Simulation summary

With HSE06, we obtain for Cd2 Mg1 O6 W1 [R3] (constrained to the MgZn$_{2}$WO$_{6}$ lattice) a computed E$_{gap}$ of 4.14 eV.
With GGA-PBEsol, we obtain for Hg3 Se2 Sn1 Te2 [Fmm2] (constrained to the SnPb$_{3}$Se$_{2}$Te$_{2}$ lattice) a computed E$_{gap}$ of 0.00 eV.
With HSE06, we obtain for chalcopyrite zinc tin diarsenide [I-42d] ((001)-plane biaxial strain: +1%, cell clamped out of plane) a computed E$_{gap}$ of 0.53 eV. In experiments on unstrained ZnSnAs2 (I-42d), the band gap is 0.7 eV (polycrystal, thermal gap from Arrhenius slope of high-temperature conductivity).
Calculations on Nb1 Se4 Zr1 [I-4m2] (uniaxial [001] strain of -1.5%) with HSE06 yield a computed E$_{gap}$ of 0.00 eV.